Calculated properties

At the r2SCAN+rVV10 level, ZrO2 in the polar orthorhombic Pca2_1 structure with Al replacing 6.25% and Gd replacing 6.25% of the cations, charge-balanced by vacancies on 3.12% of the O sites (stress-free, one quasi-random Zr28Al2Gd2O62 cell) (remark: not checked against measurements; a more distorted form of the stress-free polar phase is lower) shows a lattice parameter a of 5.284 Å, a b-axis length of 5.075 Å and a lattice parameter c of 5.093 Å. According to LDA, HfO2 (Pca2₁) ((101) film at 0% biaxial strain) (remark: not checked against measurements) has a lattice parameter a of 5.182 Å, a b-axis length of 4.977 Å and a lattice parameter c of 4.997 Å. According to r2SCAN, Ca2Pd2Ge (calcium palladium germanide) (space group #43) (axes c < a < b) has a lattice parameter a of 9.953 Å, a b-axis length of 15.517 Å and a c of 5.550 Å. According to r2SCAN, w-Al0.75Sc0.25N with 4.17% of the anion sites occupied by C and 4.17% by O (stress-free, one quasi-random Al36Sc12C2N44O2 cell) (remark: not checked against measurements) has a lattice parameter a of 3.239 Å and a lattice parameter c of 4.964 Å. At the r2SCAN level, Zn/Zr co-substituted AlN in the layered hexagonal phase, kept flat, with cation-site fractions of 25% and 25%, respectively (stress-free, one quasi-random Al24Zn12Zr12N48 cell) (remark: not checked against measurements) shows a lattice parameter a of 3.458 Å and a lattice parameter c of 4.434 Å. According to PBEsol, Pca2₁ HfO2 with 6.25% Ba on cation sites, compensated by vacancies on 3.12% of O sites ((001) film at 0% biaxial strain, one quasi-random Hf30Ba2O62 cell) (remark: not checked against measurements) has a lattice parameter a of 5.273 Å, a b-axis length of 5.016 Å and a lattice parameter c of 5.101 Å. At the r2SCAN level, zincblende Al0.83Sc0.17N with 4.17% Gd cation substitution (stress-free, one quasi-random Al38Sc8Gd2N48 cell) (remark: not checked against measurements) shows a lattice parameter a of 4.494 Å. At the r2SCAN+rVV10 level, rutile-phase TiO2 ((101) film strained 50% of the way to the lattice of WO2, space group P1, the ideal rutile cell's axes) (remark: not checked against measurements; its symmetry isn't settled) shows a lattice parameter a of 4.608 Å, a cell length b of 4.736 Å, a c of 2.935 Å, a V/Z of 32.01 Å^3 and a largest departure of a unit-cell angle from 90° of 1.6 degrees. According to PBEsol, anatase-structured TiO2 ((101) film at -1% biaxial strain, space group C2/m, the ideal anatase cell's axes) (remark: not checked against measurements) has a lattice parameter a of 3.793 Å, a cell length b of 3.732 Å, a c of 9.498 Å, a V/Z of 33.61 Å^3 and a largest departure of a unit-cell angle from 90° of 1.0 degrees. According to PBEsol, planar-constrained hexagonal h-GaN with 16.7% of the cations replaced by Y (clamped to the wurtzite phase's (0001) plane at +2% biaxial strain, one quasi-random Ga40Y8N48 cell) (remark: not checked against measurements) has a lattice parameter a of 3.353 Å and a lattice parameter c of 4.900 Å. At the PBEsol level, Mg/Nb co-substituted GaN in the layered hexagonal phase, kept flat, with cation-site fractions of 16.7% and 8.33%, respectively (stress-free, one quasi-random Ga36Mg8Nb4N48 cell) (remark: not checked against measurements) shows a lattice parameter a of 3.388 Å and a lattice parameter c of 4.568 Å. At the r2SCAN+rVV10 level, (Zn, Zr)-codoped w-AlN with Zn on 16.7% and Zr on 16.7% of cation sites (stress-free, one quasi-random Al32Zn8Zr8N48 cell) (remark: not checked against measurements) shows a lattice parameter a of 3.221 Å and a lattice parameter c of 5.060 Å. According to r2SCAN, intermetallic LaCu2 (space group #191) has a lattice parameter a of 4.299 Å and a c of 3.869 Å. In the lab, it shows a = 4.346, c = 3.807 Å (AlB2 type, X-ray powder diffraction). At the r2SCAN level, wz-BeO with a cation-site Zn concentration of 8.33% (stress-free, one quasi-random Be44Zn4O48 cell) (remark: not checked against measurements) shows a lattice parameter a of 2.740 Å and a lattice parameter c of 4.442 Å. According to PBEsol, zinc-blende Al0.75Sc0.25N doped with 12.5% Ca on the cation sublattice and compensated by 4.17% vacancies on the N sublattice (stress-free, one quasi-random Al30Sc12Ca6N46 cell) (remark: not checked against measurements) has a lattice parameter a of 4.586 Å. According to LDA, zinc blende GaN with Y on 33.3% of the cation sites (stress-free, one quasi-random Ga32Y16N48 cell) (remark: not checked against measurements) has a lattice parameter a of 4.693 Å. At the r2SCAN+rVV10 level, wurtzite Al0.75Sc0.25N carrying Zn on the cation sublattice at 4.17% site occupancy and O on the anion sublattice at 4.17% site occupancy (stress-free, one quasi-random Al34Sc12Zn2N46O2 cell) (remark: not checked against measurements) shows a lattice parameter a of 3.221 Å and a lattice parameter c of 5.018 Å. According to r2SCAN, Pca2₁ Hf0.5Zr0.5O2 with 9.38% Cd on cation sites, compensated by vacancies on 4.69% of O sites (stress-free, one quasi-random Zr15Hf14Cd3O61 cell) (remark: not checked against measurements; the polar phase is strongly distorted; a more distorted form of the stress-free polar phase is lower) has a lattice parameter a of 5.241 Å, a b-axis length of 5.096 Å and a lattice parameter c of 5.118 Å. At the LDA level, Mg/Nb co-substituted GaN in the layered hexagonal phase, kept flat, with cation-site fractions of 25% and 12.5%, respectively (stress-free, one quasi-random Ga30Mg12Nb6N48 cell) (remark: not checked against measurements) shows a lattice parameter a of 3.393 Å and a lattice parameter c of 4.478 Å. According to r2SCAN+rVV10, planar-constrained hexagonal h-ZnO with 25% of the cations replaced by Be (stress-free, one quasi-random Zn36Be12O48 cell) (remark: not checked against measurements) has a lattice parameter a of 3.211 Å and a lattice parameter c of 4.622 Å. According to r2SCAN+rVV10, aluminum- and tantalum-doped TiO2 anatase (4 Al and 4 Ta in place of titanium in 8 formula units) (lowest arrangement found, stress-free, space group P2/c, the ideal anatase cell's axes a ≤ b) (remark: not checked against measurements) has a lattice parameter a of 3.763 Å, a cell length b of 3.763 Å, a c of 9.574 Å, a V/Z of 33.90 Å^3 and a largest departure of a unit-cell angle from 90° of 0.2 degrees. According to PBEsol, layered hexagonal (held flat) AlN with Ca on 12.5% of the cation sites and Hf on 12.5% of the cation sites (stress-free, one quasi-random Al36Ca6Hf6N48 cell) (remark: not checked against measurements) has a lattice parameter a of 3.435 Å and a lattice parameter c of 4.339 Å. At the HSE06 level, Pca2₁ HfO2 with 6.25% Nd on cation sites, compensated by vacancies on 1.56% of O sites (stress-free, one quasi-random Hf30Nd2O63 cell) (remark: not checked against measurements) shows a lattice parameter a of 5.274 Å, a b-axis length of 5.058 Å and a lattice parameter c of 5.101 Å. According to LDA, zincblende GaN with 25% Yb cation substitution (stress-free, one quasi-random Ga36Yb12N48 cell) (remark: not checked against measurements) has a lattice parameter a of 4.610 Å. According to LDA, rutile-structured TiO2 with 1 lead substituted for titanium and 2 interstitially incorporated hydrogen per 8 formula units (lowest arrangement found, stress-free, space group Cm, the ideal rutile cell's axes a ≤ b) (remark: not checked against measurements) has a lattice parameter a of 4.598 Å, a cell length b of 4.931 Å, a c of 3.008 Å, a V/Z of 33.94 Å^3 and a largest departure of a unit-cell angle from 90° of 5.5 degrees. At the RPBE level, intermetallic BaPt (space group #194) shows a lattice parameter a of 5.177 Å and a c of 5.557 Å. As measured, it has a = 5.057, c = 5.42 Å (293 K, diffraction). At the r2SCAN+rVV10 level, zinc blende Al0.75Sc0.25N with B on 8.33% of the cation sites (stress-free, one quasi-random Al32Sc12B4N48 cell) (remark: not checked against measurements) shows a lattice parameter a of 4.449 Å. At the r2SCAN+rVV10 level, ZrO2 in the polar orthorhombic Pca2_1 structure with Gd replacing 6.25% and Ti replacing 3.12% of the cations, charge-balanced by vacancies on 1.56% of the O sites (stress-free, one quasi-random Zr29Gd2TiO63 cell) (remark: not checked against measurements) shows a lattice parameter a of 5.270 Å, a b-axis length of 5.088 Å and a lattice parameter c of 5.112 Å. According to PBEsol, GaN in the NaCl (B1) structure containing 12.5% calcium and 12.5% titanium on the metal sites (stress-free, one quasi-random Ga36Ca6Ti6N48 cell) (remark: not checked against measurements) has a lattice parameter a of 4.408 Å. At the PBEsol level, zincblende Al0.67Sc0.33N with 8.33% Y cation substitution (stress-free, one quasi-random Al28Sc16Y4N48 cell) (remark: not checked against measurements) shows a lattice parameter a of 4.601 Å. At the PBEsol level, Pca2₁ ZrO2 with La on 6.25% and W on 3.12% of the cation sites (stress-free, one quasi-random Zr29La2WO64 cell) (remark: not checked against measurements) shows a lattice parameter a of 5.284 Å, a b-axis length of 5.091 Å and a lattice parameter c of 5.107 Å. According to RPBE, α-Ta2C (space group P-3m1) has a lattice parameter a of 3.136 Å and a c of 4.984 Å. In experiments on it, a = 3.1, c = 4.93 Å (hexagonal).